We ran vdW-DF-C09 on TaNbSb₂O₁₀ (space group Pm) and found that its calculated Eg^dir is 1.375 eV. When SnScAlO4 (space group R3m) (at 4 GPa) is calculated with GGA-PBEsol, the lattice parameter a is 3.179 Å, the unit cell dimension c is 28.57 Å, the theoretical density is 5.073 g cm⁻³, the average distance from each atom to its closest neighbor is 1.980 Å and the average Sn-site bond length (4 nearest neighbors) is 2.280 Å. Experimentally, GeO2 (rutile, P42/mnm) has a band gap of 4.6 eV (single crystal, spectroscopic ellipsometry). We ran HSE06@PBE on β-quartz GeO₂ and found that its calculated bandgap energy is 5.2 eV. When Pb2SeTe (space group Cm) is calculated with GGA-PBE (remark: doubtful: it includes the strain energy of another functional's geometry), the total-energy difference E − E(ordered C2/m) is -7.726 meV atom⁻¹. When ReIrCu₂N₆ (space group R3̄) (P = 12 GPa) is calculated with optB88-vdW, the near-Fermi-level density of states (DOS, window half-width ≈ 0.2 eV) is 0.571 states/eV per atom. We ran GGA-PBE on a sheet of HfZr3S8 and found that its CBM depth below vacuum is 5.3 eV. We ran r²SCAN+D3(BJ) on Al2PAs (space group R3m) and found that its ΔHf is -0.7 eV per atom. We ran rev-vdW-DF2 on CaInNH₂ (space group P6̄m2) (P = 3 GPa) and found that its ΔV/V0 is -14.52 %. When PbTi₂ZrO₆ (space group P4/mmm) is calculated with PBE+rVV10L, the calculated bandgap energy is 0.0 eV. When FeZnSSe (space group Cm) is calculated with GGA-PBE, the volume per atom is 21 Å3/atom. When ZrNi3 (space group Pm-3m) is calculated with GGA-PBEsol (remark: doubtful: the average over energy may be far from the value at the Fermi level itself, and can even change the other way), the near-Fermi-level density of states (DOS, window half-width ≈ 0.2 eV) is 1.161 states/eV per atom and the average Fermi velocity is 1.167 10⁵ m/s. We ran r²SCAN on Co₉Cu₅ (space group P3m1) and found that its net magnetization is 1.1 μ_B/atom. When K₄NaAgCl₆ (space group Cmmm) (applied [010]–[001] shear of +1.12%) is calculated with GGA-PBE, the average distance from each atom to its closest neighbor is 2.901 Å, the shortest Ag nearest-neighbour distance is 2.724 Å and the longest Ag–neighbour distance in the first coordination sphere is 2.724 Å. In the lab, unstrained Pd3Sn (Pm-3m) shows a volume of 15.71 Å³/atom (diffraction). We ran rev-vdW-DF2 on Cu3Au-type Pd₃Sn (+0.5% [111] uniaxial strain) and found that its volume per atom is 16 Å3/atom. When Fe₇Ni (space group Im3̄m) (+3% [110] uniaxial strain) is calculated with GGA-PBE, the theoretical density is 7.954 g cm⁻³, the average distance from each atom to its closest neighbor is 2.455 Å, the shortest Fe nearest-neighbour distance is 2.455 Å, the longest Fe–neighbour distance in the first coordination sphere is 2.505 Å and the average transverse strain is -0.705 %. We ran GW (G0W0 from PBE) on RuFe₃Si₄ (space group R3) (remark: doubtful: the step to a band edge, which was taken from another method's bands, may not hold here) and found that its calculated Eg^dir is 0.184 eV. When Na₂Mg₃Te₄ (space group P4̄3m) is calculated with AM05, the softest optical mode frequency at q = 0 (negative if unstable) is 52.67 1/cm. We ran GGA-PBEsol on Th₂AsN₂ (space group I4/mmm) (P = 2 GPa) and found that its near-Fermi-level density of states (DOS, window half-width ≈ 0.2 eV) is 0.718 states/eV per atom. We ran GGA-PBE on TiTaRu₂ (space group P4/mmm) (+1% [001] uniaxial strain) (remark: without LO-TO splitting) and found that its highest-frequency Γ mode without LO–TO splitting is 269 1/cm. When ZrMoN₂ (space group P3̄m1) (62% unlike-species pairs, P3̄m1 ordering) is calculated with optB88-vdW (remark: doubtful: it includes the strain energy of another functional's geometry), the ΔHf is -1.1 eV per atom. Measurements on unstrained AlN (P63mc) find a volume of 10.43 Å³/atom (diffraction). When 3C-AlN (+0.75% [111] uniaxial strain) is calculated with PBE+D4, the volume per atom is 10 Å3/atom. We ran GGA-PBEsol on Mn₂AsCl (space group Cm) (lattice fixed to that of Mn₂PCl) and found that its average distance from each atom to its closest neighbor is 2.236 Å and its average As-site bond length (4 nearest neighbors) is 2.305 Å. When SiGe (space group Cm) is calculated with GGA-PBEsol, the volume per atom is 21 Å3/atom. When Ni₂MnGa (space group Fm3̄m) (+0.75% [111] uniaxial strain) is calculated with SevenNet-0 (machine-learned potential), the volume per atom is 12 Å3/atom.